First-principles data

Formula & Space group & Case & Functional & Remark & Result & observed \\
\hline
Si7C & Amm2 & -1% biaxial strain in the (010) plane & PBEsol & - & average volume per atom 17 Å^3/atom & - \\
P4Se3 & R-3m & - & rVV10 & - & average volume per atom 21 Å^3/atom & - \\
Al2Cu2NiRhTa2 & P-4m2 & - & PBEsol & - & lowest optical phonon frequency at Γ (imaginary shown as negative) 50.08 1/cm; 300 K lattice-scattering resistivity in the basal plane 51.94 micro-ohm cm; c-axis electron-phonon resistivity at 300 K 59.12 micro-ohm cm; total EPC strength λ 0.448; mean free path of electrons at 300 K 4.035 nm & - \\
RbMgAsBr3Cl3 & P1 & - & BEEF-vdW & - & average volume per atom 33 Å^3/atom & - \\
La2NiGaC & P4/mmm & - & PET-OMat-S (machine-learned potential) & without LO-TO splitting & top zone-centre optical mode 769 1/cm & - \\
GeN4SnZn2 & I-4 & - & PBEsol+D3(BJ) & doubtful: it includes the strain energy of another functional's geometry & formation enthalpy -0.4 eV/atom & - \\
Hf4SiC2S & P-6m2 & - & PET-OMat-S (machine-learned potential) & - & formation enthalpy -1.1 eV/atom & - \\
α-bismuth oxide & P2_1/c & - & r²SCAN & - & εs 32 & static permittivity = 18.2 (298 K, at 2 MHz) \\
scheelite-type calcium molybdate & I4_1/a & (110) biaxial strain, ε = +2% & PBEsol & - & lowest optical phonon frequency at Γ (imaginary shown as negative) 100.6 1/cm; mean high-frequency relative permittivity 4.000; mean long-wavelength refractive index 2.000 & unstrained CaMoO4 (powellite, I41/a): refractive index = 1.97 (at 589 nm, anisotropic crystal) \\
magnesium mercury telluride MgHg2Te3 & Cmc2_1 & - & CAM-B3LYP & - & bulk modulus B0 41 GPa & - \\
L21 InPd2Zr & - & - & LDA & - & formation enthalpy -0.8 eV/atom & - \\
BaCsF6FrSr & F-43m & - & HSE06+BSE & - & ground-state direct-exciton binding energy 1.040 eV; lowest dipole-allowed exciton energy 6.570 eV; index of refraction at 589 nm (excitons included) 1.553 & - \\
AuCoO2 & P63/mmc & - & HSE06 & - & formation enthalpy -0.9 eV/atom & - \\
zinc silicate & I-42m & under uniaxial strain of +0.5% in the [001] direction & r²SCAN & - & average volume per atom 12 Å^3/atom & unstrained Zn2SiO4 (R-3): volume = 12.46 Å³/atom (diffraction) \\
η-N2Ti3 & - & - & HISS & without LO-TO splitting & top zone-centre optical mode 586 1/cm & - \\
titanium ruthenium silicide TiRu5Si4 & P4/mmm & - & optB88-vdW & doubtful: it includes the strain energy of another functional's geometry & formation enthalpy -0.5 eV/atom & - \\